## Eu1 O3 Ti1 in Pm-3m
B3LYP results
calculated band gap Eg: 0.83 eV

## B6 Nd1 in Pm-3m
vdW-DF-cx results
remark: 4f levels left out
calculated band gap Eg: 0.00 eV

## chalcopyrite CuInSe2
HSE06 results
calculated band gap Eg: 0.83 eV
measured: band gap 1.04 eV (chalcopyrite, 300 K)

## rocksalt RbH in Fm-3m
PBE0 results
calculated band gap Eg: 4.62 eV
measured: band gap 4.91 eV (powder, optical transmission)